First-principles data

In1 Mg1 Ru1 (Amm2), ε$_{biax}$ = -3.6% in the (001) plane, all other strains zero by r²SCAN -> near-Fermi-level density of states (DOS, window half-width ≈ 0.2 eV) 0.347 states/eV per atom, ΔE vs. the undeformed cell 43.22 meV/atom, direction-averaged in-plane stress σ$_{ip}$ (positive for tension) -12.43 GPa
Nb15 Ti1 (Pm$\bar{3}$m), under biaxial strain of +2.4% in the (110) plane by HISS -> near-Fermi-level density of states (DOS, window half-width ≈ 0.4 eV) 1.097 states/eV per atom, ΔE vs. the undeformed cell 1.407 meV/atom, direction-averaged in-plane stress σ$_{ip}$ (positive for tension) 0.479 GPa
As1 I1 Sr2 (R$\bar{3}$m) by PBEsol -> average electron effective mass 0.40 m0
Cd1 Mn1 Se2 (Cm) by PBEsol -> average electron effective mass 0.15 m0
Ag2 Au1 Ga1 La4 (R$\bar{3}$m) by SevenNet-l3i5 (machine-learned potential) -> volume per atom 28 Å3/atom
HfZrTi2Si8 (Pm), -1.6% biaxial strain in the (100) plane by PBEsol -> calculated energy band gap 0.0 eV
Ca5Ga4Pb (P4/mmm) by PET-OMat-S (machine-learned potential) (remark: doubtful: it relaxed to a cell whose proportions differ from the given one's by over 8%) -> volume per atom 26 Å3/atom
C$_{14}$H$_{24}$N$_2$NiO$_{15}$P$_4$ (C2/c), under biaxial strain of -1% in the (001) plane by rVV10 -> maximum site-projected spin moment 1.593 Bohr magnetons
Bi1 Ca1 Pd6 (Cmmm), P4/mmm ordering by r²SCAN -> near-Fermi-level density of states (DOS, window half-width ≈ 0.4 eV) 0.490 states/eV per atom
Ba5 Ni2 O10 V1 (I4/mmm) by PBE+U -> maximum site-projected spin moment 1.510 Bohr magnetons
Co1 H6 Rb3 (Fm$\bar{3}$m) by HSE06 -> volume per atom 16 Å3/atom
Hf1 S2 Se4 Ta2 (P3m1), at a pressure of 1 GPa by rev-vdW-DF2 -> volume per atom 22 Å3/atom
C36H32O4 (P-1), at 1 GPa by PBEsol0 -> calculated smallest valence-to-conduction band gap at the same k-point 4.910 eV
wurtzite-derived Mg$_2$PN$_3$, uniaxially strained by +1.5% along [001] by HSE06 -> absorption edge at α = 10 μm⁻¹ 6.436 eV, reflectance R at λ = 589 nm 10.23 %, 589 nm refractive index 1.940, extinction coefficient k at 589 nm 0.000, 193 nm refractive index 2.523, extinction coefficient k at 193 nm 0.145
Hf3 Ni1 Sb2 Zr3 (P$\bar{6}$2m) by PBEsol -> near-Fermi-level density of states (DOS, window half-width ≈ 0.2 eV) 0.672 states/eV per atom
C$_4$H$_{10}$N$_2$O$_4$ (Pccn), under biaxial strain of -1% in the (010) plane by PET-MAD-S 1.6+D3(BJ) (machine-learned potential) -> ΔE vs. the undeformed cell 0.156 meV/atom, direction-averaged in-plane stress σ$_{ip}$ (positive for tension) -0.272 GPa
Ba6 Bi3 Se2 (I4/mmm) by HSE06 -> volume per atom 47 Å3/atom
Al1 Ni3 S4 (I$\bar{4}$2m) by BLYP (remark: doubtful: it includes the strain energy of another functional's geometry) -> formation energy from the elements -0.6 eV/atom
TiNiSi2 (Cmcm) by HSE06 -> formation energy from the elements -0.6 eV/atom
Ag2 Ce1 N2 (P$\bar{3}$m1) by r2SCAN+D4 -> volume per atom 15 Å3/atom
HgMg4S5 (I-4), +3% uniaxial strain along [110] by r²SCAN -> volume per atom 23 Å3/atom
C10H34N4Rb2O22P4 (P-1) by PBEsol (remark: doubtful: it includes the strain energy of another functional's geometry) -> formation energy from the elements -1.0 eV/atom
C1 Ru1 Ta2 (P6$_3$/mmc), at a pressure of 15 GPa by HSE06 -> volume per atom 13 Å3/atom
In1 Pt3 (I4/mmm), uniaxially strained by +0.8% along [110] by r²SCAN -> volume per atom 16 Å3/atom; vs experiment: unstrained In1 Pt3 (Pm-3m): volume 15.86 Å³/atom (diffraction)
C16H28CuN2O2 (C2/c), -0.75% biaxial strain in the (100) plane by HSE06+D3 -> volume per atom 9 Å3/atom; vs experiment: unstrained C16H28CuN2O2 (C2/c): volume 9.14 Å³/atom (173 K, diffraction)
Ta4IrZn3 (Pmmm) by PBEsol (remark: without LO-TO splitting) -> highest-frequency Γ mode without LO–TO splitting 228 cm^-1
Nb1 Se8 Sn2 Ti1 (P3m1), ε$_{biax}$ = -3% in the (0001) plane, all other strains zero by HSE06+D3(BJ) -> calculated energy band gap 0.0 eV
Ge1 Ir8 (I4/mmm) by SevenNet-l3i5 (machine-learned potential) -> softest optical mode frequency at q = 0 (negative if unstable) 55.69 cm^-1
Ba8Cd3Cu3Zn2 (P1) by HSE06 -> near-Fermi-level density of states (DOS, window half-width ≈ 0.4 eV) 0.773 states/eV per atom
Bi1 Na2 Rb1 (Pmmn) by WC -> softest optical mode frequency at q = 0 (negative if unstable) 42.88 cm^-1
Cu1 Li7 (Cmmm), lattice fixed to that of Ag$_7$Cu by PBEsol -> near-Fermi-level density of states (DOS, window half-width ≈ 0.2 eV) 0.417 states/eV per atom, G$_{VRH}$ 7.05 GPa, Hill Young's modulus E$_H$ 19.19 GPa, ν (Hill average) 0.361, polycrystalline longitudinal elastic wave velocity v$_l$ 4.730 km/s, isotropic aggregate V$_S$ 2.204 km/s
ordered In$_{0.4}$Al$_{0.6}$As$_{0.2}$Sb$_{0.8}$ (R3m) by r2SCAN-L -> volume per atom 30 Å3/atom